crystal	symmetry	case	method	V/N [Å³/atom]	experiment
Lu11AgTa4O28	P1, #1	no spin	r²SCANh	13	-
antiperovskite Ca3SnO	Pm-3m, #221	-	DFT (r2SCAN)	22	volume = 22.59 Å³/atom (diffraction)